Measurements on BaAl(BO3)F2 (P-62c) find an optical gap of 7.52 eV (UV absorption edge). When BaAl(BO3)F2 (BABF) (space group P63/m) is calculated with GW (G₀W₀@r2SCAN), the theoretical minimum direct band gap is 10.16 eV, the quasiparticle weight at the valence band maximum is 0.81, the quasiparticle renormalization factor Z at the CBM is 0.87, the bandgap calculated with spin–orbit coupling (SOC) is 9.94 eV and the theoretical lowest direct energy gap with spin–orbit effects is 10.14 eV. We ran r2SCAN+U+rVV10 on Rb3Cr2Br9 (space group P63/mmc) and found that its theoretical minimum direct band gap is 2.12 eV. We ran HSE06 hybrid DFT on HgRuF5 (space group C2/c) and found that its theoretical minimum direct band gap is 1.70 eV. When Rb2SrUSe4 (space group P2/m) is calculated with r2SCAN+rVV10, the theoretical minimum direct band gap is 0.78 eV and the bandgap calculated with spin–orbit coupling (SOC) is 0.49 eV. As measured, Rb3Sb2Br9 (P-3m1) has an optical gap of 2.48 eV. When Rb3Sb2Br9 (space group P21/c) is calculated with HSE06 hybrid DFT, the theoretical minimum direct band gap is 2.81 eV, the bandgap calculated with spin–orbit coupling (SOC) is 2.55 eV and the theoretical lowest direct energy gap with spin–orbit effects is 2.55 eV. We ran HSE06 hybrid DFT on ZnBeTe2 (space group I-42d) and found that its theoretical minimum direct band gap is 2.83 eV, its bandgap calculated with spin–orbit coupling (SOC) is 2.47 eV and its theoretical lowest direct energy gap with spin–orbit effects is 2.52 eV. We ran HSE06 hybrid DFT on V3OF11 (space group Pc) and found that its theoretical minimum direct band gap is 3.76 eV. In the lab, Li4CdGe2S7 (Cc) shows a band gap of 3.6 eV (monoclinic, approximate). When Li4CdGe2S7 (space group Cc) is calculated with HSE06 hybrid DFT, the theoretical minimum direct band gap is 3.73 eV and the bandgap calculated with spin–orbit coupling (SOC) is 3.73 eV. When PbIn2I8 (space group C2/m) is calculated with HSE06 hybrid DFT, the theoretical minimum direct band gap is 2.74 eV, the bandgap calculated with spin–orbit coupling (SOC) is 2.43 eV and the theoretical lowest direct energy gap with spin–orbit effects is 2.46 eV. We ran HSE06 hybrid DFT on Tm2(C2O4)3·6H2O (space group P-1) (remark: 4f levels left out) and found that its theoretical minimum direct band gap is 5.28 eV. When Na4MoO5 (space group I4) is calculated with r2SCAN meta-GGA, the theoretical minimum direct band gap is 3.30 eV. We ran HSE06 hybrid DFT on HoAgS2 (space group P43212) (remark: 4f levels left out) and found that its theoretical minimum direct band gap is 2.64 eV. When LaBiOS2 (P4/nmm) is measured, the band gap is 1.1 eV (layered BiS2-type, ceramic, 300 K, ultraviolet photoemission). We ran GW (G₀W₀@r2SCAN) on tetragonal LaBiOS2 and found that its theoretical minimum direct band gap is 1.37 eV, its quasiparticle weight at the valence band maximum is 0.76, its quasiparticle renormalization factor Z at the CBM is 0.78, its bandgap calculated with spin–orbit coupling (SOC) is 0.83 eV and its theoretical lowest direct energy gap with spin–orbit effects is 0.83 eV. We ran HSE06 hybrid DFT on Ac2TeS2 (space group P-3m1) and found that its theoretical minimum direct band gap is 3.38 eV, its bandgap calculated with spin–orbit coupling (SOC) is 2.97 eV and its theoretical lowest direct energy gap with spin–orbit effects is 3.21 eV. When CaZn(TeO3)2 (space group C2/c) is calculated with r2SCAN+rVV10, the theoretical minimum direct band gap is 3.64 eV and the bandgap calculated with spin–orbit coupling (SOC) is 3.49 eV. We ran HSE06 hybrid DFT on C12H8CuN8NiO4 (space group C2/c) and found that its theoretical minimum direct band gap is 3.44 eV.